Computed values

Within MACE-MPA-0 (machine-learned potential), Pb replacing Bi ($\mathrm{Pb_{Bi}}$) in BiSnAu$_4$ (space group R3) (1 in 4) is found to have a substitution energy of 0.01 eV.
Within HSEsol, cubic lithium bismuthide (space group Fm$\bar{3}$m) is found to have a calculated widest gap near the Fermi level of 0.822 eV and a calculated gap between filled and empty levels of 0.822 eV. Experiment gives it a band gap of 0.7 eV (thermal gap).
Au replacing Ru ($\mathrm{Au_{Ru}}$) (next to 12 Ru) in RhRu$_3$ (space group P$\bar{6}$m2) (under -0.5% of biaxial strain in the (0001) plane, 16.7% Au) was studied in GGA-PBEsol, where its density of states within about 0.4 eV of the Fermi level equals 1.086 states/eV per atom.
Cu$_2$SrAs$_2$ (space group I4/mmm) was studied in r²SCAN, where its density of states within about 0.2 eV of the Fermi level equals 0.343 states/eV per atom.
Within GGA-PBE, a neutral Nb vacancy ($\mathrm{V_{Nb}}$) in δ′-niobium nitride (36-atom cell, N-rich) is found to have a formation energy of -0.35 eV.
Within DFT-LDA, Co$_3$Ti$_3$GeSi$_2$ (space group P$\bar{6}$2m) is found to have a density of states within about 0.4 eV of the Fermi level of 0.748 states/eV per atom.
Within GGA-PBEsol, the (100) surface of ThHfSi$_2$O$_8$ (space group I$\bar{4}$m2) (10.3 Å film) is found to have a surface energy of 0.80 J/m2.
A freestanding sheet of ordered W$_{0.5}$Mo$_{0.5}$Te$_2$ (space group Pmmn) (1 layer) was studied in rev-vdW-DF2, where its formation energy equals -0.07 eV/atom.
Within GGA-PBEsol, the (110) surface of InN (indium nitride) (space group F$\bar{4}$3m) (7.1 Å film) is found to have a surface energy of 1.44 J/m2.
A sheet of ZrSn2Se3S3 was studied in r²SCAN, where its mean electron effective mass equals 0.58 m_e.
A freestanding sheet of 2H-niobium disulfide (space group P6$_3$/mmc) (1 layer) was studied in PBE+D3(BJ), where its work function equals 6.04 eV.
ordered Ge$_{0.5}$Si$_{0.5}$O$_2$ (space group C222$_1$) was studied in PBE+D3 (remark: doubtful: it includes the strain energy of another functional's geometry), where its formation energy equals -2.01 eV/atom.
Within PBE+D3(BJ), a freestanding sheet of Sn$_2$VS$_6$ (space group C2/m) (2 layers) is found to have a net magnetic moment of 0.11 μB/atom.
The (100) surface of SiHfO$_4$ (space group P4/nbm) (7.5 Å film) was studied in HSE06@PBE, where its ionization energy equals 8.81 eV.
Within GGA-PBE, ordered Hf$_{0.25}$Zr$_{0.5}$Ti$_{0.25}$O$_2$ (space group Pmm2) (remark: doubtful: the cell and its end members may not have kept one structure) is found to have an energy of mixing from HfZr3O8 and HfTi3O8 in the P-4m2 structure of 23.38 meV/atom.
ordered Cd$_{0.5}$Zn$_{0.5}$Sn$_{0.5}$Ge$_{0.5}$O$_3$ (space group R3) was studied in GGA-PBEsol, where its lattice constant a equals 5.260 Å, its lattice constant c equals 14.33 Å, its density equals 6.748 g/cm³, its mean distance to the nearest neighbour equals 1.976 Å, its mean distance from Sn to its 6 nearest neighbours equals 2.081 Å and its mean distance from Ge to its 6 nearest neighbours equals 1.930 Å.
Zn$_2$MgO$_3$ (space group P3m1) was studied in PBE0@PBE, where its calculated widest gap near the Fermi level equals 3.658 eV and its calculated gap between filled and empty levels equals 3.658 eV. Measurements on Zn2MgO3 (alloy, P63mc) find a band gap of 3.99 eV (film, optical transmission).
A freestanding sheet of Bi$_2$SbAsSe$_3$Te$_3$ was studied in HSEsol, where its calculated band gap equals 1.08 eV.
Within PBEsol+D3(BJ), a freestanding sheet of Sn$_2$GeSSe$_5$ (space group Cm) (3 layers) (remark: doubtful) is found to have an ionization energy of 5.82 eV.
Within r²SCAN, the (11-20) surface of Mg3STe2 (space group P3m1) (10.9 Å film) is found to have an ionization energy of 5.95 eV.
A freestanding sheet of Fe$_2$PBr (space group P4mm) (1 layer) was studied in PBE+D3(BJ), where its net magnetic moment equals 1.25 μB/atom.
The (010) surface of CuRbBr$_3$ (space group Pbcn) (18.3 Å film) was studied in DFT-LDA (remark: not the ground state), where its density of states within about 0.2 eV of the Fermi level equals 0.718 states/eV per atom and its largest spin moment on one atom equals 0.001 μB.
Within GGA-PBE, a neutral Ni-on-Si antisite defect ($\mathrm{Ni_{Si}}$) in B20 nickel monosilicide (32-atom cell) is found to have a mean outward shift of the defect site's first shell of neighbours of 0.150 Å and a largest shift of a host atom of 0.195 Å.
Within GGA-PBEsol, a neutral P-on-As antisite defect ($\mathrm{P_{As}}$) (site 1 of 5) in In$_6$PAs$_5$ (space group P1) (24-atom cell, from the pure elements) is found to have a formation energy of 0.02 eV.
ordered PbS$_{0.5}$Se$_{0.5}$ (space group R$\bar{3}$m) was studied in GGA-PBEsol (remark: doubtful: it includes the strain energy of another functional's geometry), where its formation energy equals -0.54 eV/atom.
The (110) surface of B1 lithium chloride (3.6 Å film) was studied in PBE+D3(BJ), where its ionization energy equals 7.00 eV.
Ag$_3$O$_4$ (silver(II,III) oxide) (space group P2$_1$/c) was studied in GGA-PBE, where its lattice constant a equals 3.789 Å, its lattice constant b equals 9.291 Å, its lattice constant c equals 5.721 Å, its density equals 6.598 g/cm³, its mean distance to the nearest neighbour equals 2.064 Å and its β of the conventional cell equals 104.4 °. Measurements on it find a = 3.579, b = 9.208, c = 5.677 Å (X-ray diffraction, on the paper's own axes).
Within DFT-LDA, the (0001) surface of hcp cesium (8.8 Å film) is found to have a work function of 2.25 eV. Experiment gives Cs (Im-3m) a work function of 1.9 eV (photoelectric).
Within GGA-PBE, I replacing S ($\mathrm{I_{S}}$) in Ag$_2$S (silver sulfide) (space group Cmcm) (1 in 8) is found to have a substitution energy of 1.04 eV.
Within GGA-PBE, the (110) surface of LiAg2Ga (space group Fm-3m) (9.0 Å film) is found to have a work function of 4.11 eV.
GeSi$_2$N$_4$ (space group P2$_1$/m) was studied in HSE06@PBE, where its calculated smallest direct gap equals 5.384 eV.
Within GGA-PBE, the (100) surface of AlGa$_2$As$_3$ (space group Imm2) (6.1 Å film) is found to have an electron affinity of 4.78 eV.